Calculated properties

According to PBEsol, cobalt magnesium antimonide (CoMgSb) in F-43m, no. 216 has an atomic volume of 17.8 Å³/atom.

According to PET-OMat-S (machine-learned potential), vanadium iridium germanide (VIrGe) in F-43m, no. 216 has an incompressibility of 192 GPa.

At the r2SCAN level, magnesium tin mercury telluride (MgSn₂HgTe₄) in P2/m, no. 10 (remark: without LO-TO splitting) shows a highest-frequency Γ mode without LO–TO splitting of 187 cm⁻¹.

In experiments on YAuIn (P-62m), the volume is 22.24 Å³/atom (diffraction). According to r2SCAN, YAuIn in P-62m has an atomic volume of 22.8 Å³/atom.

At the PET-MAD-S 1.6 (machine-learned potential) level, Mg₂Cd₂S₃Se in Amm2, no. 38 shows a wavenumber of the lowest-lying optical phonon at the Brillouin zone centre (negative if imaginary) of 42.10 cm⁻¹, a Tr(κL)/3 at room temperature of 8.007 W/(m K) and an average lattice thermal conductivity of the isotopically pure crystal at room temperature of 8.314 W/(m K).

According to r2SCAN, SnIn₅Sb₃Te in P1, no. 1 has a lattice parameter along the a axis of 6.587 Å, a lattice constant b of 8.063 Å, a unit cell dimension c of 8.074 Å, a D_calc of 5.505 g/cm^3, a mean nearest-neighbour (NN) spacing of 2.821 Å and a min. Sb–1NN distance of 2.830 Å.

According to SevenNet-0 (machine-learned potential), copper germanide (Cu₅Ge) in Cmmm, no. 65 has an E_form of -0.01 eV per atom.

At the r2SCAN level, Sr6STeSe4 in C2/m (on the lattice of Ba6STeSe4) shows a static dielectric constant of 20.7.

Experiment gives CaSi2 (Cc type, tetragonal) a band gap of 0 eV (a metal, no gap). According to rSCAN, CaSi2 in P4332 has a calculated band gap of 0.00 eV.

Experiment gives unstrained RuGe (B20 cubic, P213) a band gap of 0.15 eV (ceramic, electrical resistivity). At the SCAN+rVV10 level, B20 RuGe in P2₁3, no. 198 (+1% strain along [110], no Poisson relaxation) shows a calculated direct band gap of 0.283 eV.

At the MS-PBEl level, In₄N₂PAs in R3m, no. 160 shows a DOS within ~0.2 eV of EF of 0.115 states/eV per atom.

At the LDA level, CdBeSeTe in I2₁2₁2₁, no. 24 shows an atomic volume of 23.7 Å³/atom.

According to PBEsol, Ca2NI in P63/mmc (+2% biaxial strain in the (10-10) plane) has a total energy per atom referenced to zero strain of 6.091 meV/atom and a mean in-plane stress σ∥ (positive = tensile) of 2.139 GPa.

At the r2SCAN level, titanium niobium selenide (TiNbSe₄) in P-3m1, no. 164 shows a DOS within ~0.2 eV of EF of 0.462 states/eV per atom.

According to HSE06, Zn₃Cd₄S₆Se in R3m, no. 160 (at 4 GPa) (remark: without LO-TO splitting) has a highest-frequency Γ mode without LO–TO splitting of 356 cm⁻¹.

At the LDA level, titanium palladium silicide (TiPdSi) in F-43m, no. 216 shows an atomic volume of 16.0 Å³/atom.

According to MACE-MPA-0 (machine-learned potential), Ni3Ag in C2/m has a highest Gamma-point phonon wavenumber of the calculated cell of 263.3 cm⁻¹.

At the PET-OMat-S (machine-learned potential) level, MoCo in P4/mmm (-2% biaxial strain in the (001) plane) shows a wavenumber of the lowest-lying optical phonon at the Brillouin zone centre (negative if imaginary) of 182.0 cm⁻¹.

At the BEEF-vdW level, SnLi₂GeSe₃S in Cm, no. 8 ((100) in-plane biaxial strain of -0.8%) shows a total energy per atom referenced to zero strain of 0.758 meV/atom and a mean in-plane stress σ∥ (positive = tensile) of -0.576 GPa.

At the LDA level, rubidium niobium oxide (RbNbO₃) in R3m, no. 160 shows an E_form of -2.87 eV per atom.

At the MS-PBEl level, scandium indium selenide (Sc₂InSe) in R-3m, no. 166 shows an atomic volume of 22.7 Å³/atom.

According to HSE06, HfNb₅ intermetallic in Cmmm, no. 65 has an elastic-constant Debye temperature TD of 216.5 K.

According to HISS, half-Heusler CuMgBi in F-43m (at 3 GPa) (remark: without LO-TO splitting) has a highest-frequency Γ mode without LO–TO splitting of 202 cm⁻¹.

At the PBEsol level, Rh₂Co₃Ni intermetallic in C2/m, no. 12 shows a wavenumber of the lowest-lying optical phonon at the Brillouin zone centre (negative if imaginary) of 132.0 cm⁻¹.